DFT results

crystal & space group & system & measured & method & theoretical band gap [eV] \\
\hline
ZnTe & - & +4.5% shear strain between [001] and [110] & unstrained ZnTe (F-43m): band gap 2.39 eV (2 K) & LDA (VWN) & 0.84 \\
ordered W0.75Mo0.25Se0.5Te1.5 & No. 156 & +1.2% uniaxial strain along [1-100] & - & PBEsol & 0.32 \\
TiW & No. 74 & - & - & PBEsol+DMFT & 0.00 \\
Ge4S3Se & I4/mmm & - & - & LDA & 0.00 \\